YMn6Sn6 (P6/mmm): calculated and measured properties

Lattice constant c
- calculated, PBE: 8.99 Å
- calculated, r2SCAN: 9.181 Å
- calculated, PBEsol: 8.83 Å
- lab: 9.019 Å (hexagonal, kagome layers, diffraction)
- lab: 9.023 Å (295 K, synchrotron powder diffraction)
- lab: 9.035 Å
- lab: 9.02 Å (HfFe6Ge6-type hexagonal, 300 K, x-ray diffraction)

Lattice constant a
- calculated, r2SCAN: 5.677 Å
- calculated, PBE: 5.452 Å
- calculated, PBEsol: 5.371 Å
- lab: 5.535 Å